{"formula": "monoclinic AlGaSb6Tl4", "sg": "Pm", "case": "in the In4GaAlSb6 lattice", "xc": "r2SCAN", "remark": "doubtful", "D(E) averaged from about 0.4 eV below to about 0.4 eV above EF [states/eV per atom]": 0.065}
{"formula": "CuI", "sg": "P4/nmm", "case": "+2% uniaxial strain along [110]", "xc": "r²SCAN+rVV10", "lowest zone-center optical phonon frequency (negative if imaginary) [cm^-1]": -31.44}
{"formula": "monoclinic CdMg2O8Sn5", "sg": "Pm", "xc": "MACE-MPA-0+D3(BJ) (machine-learned potential)", "ΔEf [eV/atom]": -1.68}
{"formula": "tetragonal ordered Sc0.75Al0.25N", "sg": "P4/mmm", "xc": "r2SCAN", "GH [GPa]": 170.6, "isotropic Young's modulus in the Voigt–Reuss–Hill (VRH) scheme [GPa]": 405.4, "elastic tensor component C11 [GPa]": 449.3, "elastic tensor component C12 [GPa]": 66.67, "elastic tensor component C13 [GPa]": 125.6}
{"formula": "monoclinic C2Mn5", "sg": "C2/c", "case": "+1.5% (001) biaxial strain", "xc": "PBEsol", "average volume per atom [Å³ per atom]": 8.9, "experiment": "unstrained C2Mn5 (C2/c): volume = 9.66 Å³/atom (298 K, diffraction)"}
{"formula": "tetragonal ordered AlP0.5As0.5", "sg": "P-4m2", "xc": "r2SCAN", "average volume per atom [Å³ per atom]": 21.7}
{"formula": "InGa2N2As", "sg": "P3m1", "xc": "PBEsol", "crystal density [g/cm3]": 6.101, "average nearest-neighbor distance [Å]": 2.096, "cell length a [Å]": 3.544, "c-axis length [Å]": 8.939, "mean distance d_avg of the 4 nearest atoms from the N site [Å]": 2.116}
{"formula": "orthorhombic As2In4PSb", "sg": "Amm2", "xc": "PET-OMat-S (machine-learned potential)", "remark": "without LO-TO splitting", "highest optical phonon frequency at Γ [cm^-1]": 271}
{"formula": "TiCr2Ge6", "sg": "C222", "case": "-4.5% biaxial strain in the (001) plane, other dimensions held", "xc": "PET-OMat-S (machine-learned potential)", "elastic strain energy [meV atom⁻¹]": 59.67, "direction-averaged in-plane stress σip (positive for tension) [GPa]": -16.45}
{"formula": "orthorhombic B6Cr2Th", "sg": "Immm", "case": "-3% strain applied along the [001] axis", "xc": "PBEsol", "average volume per atom [Å³ per atom]": 9.1, "experiment": "unstrained B6Cr2Th (Immm): volume = 9.67 Å³/atom (diffraction)"}
{"formula": "β-InSe", "sg": "P6_3/mmc", "xc": "PET-MAD-S 1.6+D3(BJ) (machine-learned potential)", "lowest zone-center optical phonon frequency (negative if imaginary) [cm^-1]": 17.72}
{"formula": "anti-Ruddlesden-Popper Sr4P2O", "sg": "I4/mmm", "xc": "r2SCAN", "theoretical smallest direct gap [eV]": 1.636}